First-principles data

- tetragonal scandium aluminum nitride Sc2AlN3 (I4/mmm): DFT-PBEsol atomic volume 10.4 Å³/atom
- triclinic yttrium tantalum niobium oxide Y2TaNbO8 (P1), periodic 1/1 multilayer: MACE-MPA-0 (machine-learned potential) atomic volume 12.4 Å³/atom
- rock-salt HfN (Fm-3m): DFT (LDA) atomic volume 11.1 Å³/atom; vs measured: volume = 11.53 Å³/atom (diffraction)
- NbWSe4 (P-6m2): PBE+D3(BJ) atomic volume 20.5 Å³/atom
- Cu3Ga (P63/mmc): DFT-PBE atomic volume 12.8 Å³/atom
- monoclinic Zn4S3Se (Cm): DFT-r2SCAN atomic volume 20.3 Å³/atom
- hexagonal intermetallic Co2AgPd (P-6m2), periodic 2/2 multilayer: PET-OMat-S (machine-learned potential) atomic volume 14.0 Å³/atom
- tetragonal Al2AsP (P-4m2), periodic 1/1 multilayer: DFT-PBEsol atomic volume 21.7 Å³/atom
- tetragonal intermetallic AgAu (P4/mmm), periodic 3/3 multilayer: DFT-PBEsol atomic volume 16.8 Å³/atom
- monoclinic Sn2PdNiCu2Ag2 (Pm), periodic 3/3 multilayer: DFT-PBEsol atomic volume 15.3 Å³/atom
- LaYSc2O6 (P-6m2), 2 + 2 superlattice: DFT-PBE atomic volume 14.5 Å³/atom
- monoclinic Ga2In2Sb3As (Cm), periodic 1/1 multilayer: DFT-PBE atomic volume 31.5 Å³/atom
- Li2FeO2 (P-3m1): PET-OMat-S (machine-learned potential) atomic volume 9.1 Å³/atom
- C15 V2Zr (Fd-3m): PET-OMat-S (machine-learned potential) atomic volume 16.5 Å³/atom; vs measured: volume = 17.15 Å³/atom (diffraction)
- tetragonal CdMgSi2P4 (I-4): DFT-r2SCAN atomic volume 21.0 Å³/atom
- trigonal Al2In2PNSb2 (P3m1), periodic 1/1 multilayer: SevenNet-0 (machine-learned potential) atomic volume 25.4 Å³/atom